{"formula": "thortveitite (Sc₂Si₂O₇)", "sg": "C2/m", "case": "-0.5% uniaxial deformation along [001]", "xc": "optB86b-vdW", "atomic volume [Å3/atom]": 12, "experiment": "unstrained Sc2Si2O7 (C2/m): volume = 11.47 Å³/atom (diffraction)"}
{"formula": "CdTe", "sg": "Pnma", "xc": "PET-MAD-S 1.6 (machine-learned potential)", "atomic volume [Å3/atom]": 35, "experiment": "CdTe (F-43m): volume = 34.01 Å³/atom (diffraction)"}